First-principles data

rutile SnO2 [P42/mnm] | DFT (PBEsol) | volume 12.2 Å³ per atom [experiment: volume 11.92 Å³/atom (diffraction)]
LaCoBN [P4/nmm] | MACE-MPA-0 (machine-learned potential) | energy of formation -1.00 eV per atom